trigonal TaFeTe2 (P3m1), moments aligned in the same direction
functional: PBEsol+SOC
maximum site-projected spin moment: 0.955 Bohr magnetons
largest magnitude of the atomic orbital moment μ_L: 0.033 Bohr magnetons

tetragonal Co2PtNiN (P4/mmm), at a pressure of 10 GPa
functional: HSE
density of states within about 0.2 eV of the Fermi energy: 0.251 states/eV per atom
degree of spin polarisation around E_F: -45.22 %
maximum site-projected spin moment: 1.972 Bohr magnetons

Ge2H6O2S (Cmcm), -0.75% uniaxial strain along [010]
functional: r²SCAN+D3(BJ)
calculated energy band gap: 3.39 eV

monoclinic Fe2PdPt6 (C2/m)
functional: EAM (force field)
remark: without LO-TO splitting
top zone-centre optical mode: 204 cm⁻¹

monoclinic KBi2NbS6 (C2/m)
functional: HSE
calculated energy band gap: 1.31 eV

monoclinic W3CrO12 (Cm), at a pressure of 20 GPa
functional: AM05
calculated energy band gap: 1.18 eV

trigonal Ba3SSe2 (P-3m1)
functional: GGA-PBEsol
ΔE_f: -2.08 eV/atom

Ti2N2Se (P-3m1), on the lattice of Ti2N2S
functional: r²SCAN+D3(BJ)
calculated energy band gap: 0.00 eV

hexagonal MnCoSi (P-62m)
functional: MACE-MPA-0 (machine-learned potential)
ΔE_f: -0.46 eV/atom

orthorhombic Nb2Ir5Mn (Amm2)
functional: PBEsol+DMFT
largest persistent d-electron local moment in the paramagnet: 2.713 Bohr magnetons
maximum equal-time d-shell moment: 3.111 Bohr magnetons

Zr4Fe2Pt2SbAs3 (C2), -3% biaxial strain in the (100) plane
functional: r²SCAN
mean atomic volume: 18.0 Å3/atom

monoclinic Si2C3 (C2/m)
functional: GGA-PBEsol
reciprocal of the direction-averaged inverse hole effective mass: 0.412 m₀

trigonal Ca2PdAu3Ga2 (P3m1)
functional: HSE
density of states within about 0.2 eV of the Fermi energy: 0.402 states/eV per atom

orthorhombic BaCeGe2 (Cmcm)
functional: GGA-PBEsol
mass density: 6.345 g/cc
mean nearest-neighbor separation: 2.891 Å
cell parameter a: 4.510 Å
cell length b: 14.81 Å
cell length c: 6.626 Å
average distance from the Ce site to its 8 nearest neighbors: 3.134 Å

tetragonal Fe2TeSe6 (P42/mnm)
functional: HSEsol
net spin moment: 0.64 μB/atom

orthorhombic TiNbPt3Al3 (Pmm2)
functional: PET-OMat-S (machine-learned potential)
remark: without LO-TO splitting
top zone-centre optical mode: 368 cm⁻¹

trigonal YScAu2Sn2 (P3m1)
functional: GGA-PBEsol
ΔE_f: -0.85 eV/atom

MgPt5P (P4/mmm)
functional: HSE
calculated energy band gap: 0.00 eV

tetragonal VPt3Zn2 (P4/mmm), +1.6% (001) biaxial strain, out-of-plane dimension fixed
functional: SevenNet-l3i5 (machine-learned potential)
strain energy: 9.270 meV per atom
average in-plane stress (σ_xx + σ_yy)/2 (tensile > 0): 6.080 GPa

tetragonal strontium copper tungstate (Sr2CuWO6) (I4/m), (100) plane strained biaxially by +1.5%
functional: LDA
density of states within about 0.2 eV of the Fermi energy: 0.300 states/eV per atom

6R-tantalum diselenide (R3m), (0001) plane strained biaxially by +1%
functional: r²SCAN+rVV10
mean atomic volume: 22.4 Å3/atom
measured: unstrained TaSe2 (P63/mmc): volume = 21.58 Å³/atom (diffraction)

monoclinic Co3NiGe4 (Pm)
functional: r²SCAN
mass density: 8.429 g/cc
mean nearest-neighbor separation: 2.322 Å
cell parameter a: 5.277 Å
cell length b: 3.261 Å
cell length c: 6.021 Å
conventional unit cell angle β: 90.14 deg

rock-salt indium phosphide, (001) plane strained biaxially by -0.5%
functional: GGA-PBEsol
mean atomic volume: 20.1 Å3/atom
measured: unstrained InP (F-43m): volume = 25.03 Å³/atom (diffraction)

monoclinic Cr3W6Ta2 (C2/m)
functional: HSE
mean atomic volume: 15.1 Å3/atom